{"compound": "CaC2-type cerium dicarbide", "method": "BEEF-vdW", "average volume per atom [Å^3/atom]": 16, "expt.": "volume = 16.21 Å³/atom (diffraction)"}
{"compound": "klockmannite CuSe", "space_group": "P63/mmc", "method": "PBEsol", "enthalpy of formation [eV/atom]": -0.1, "expt.": "formation enthalpy = -39.5 kJ/mol (298 K)"}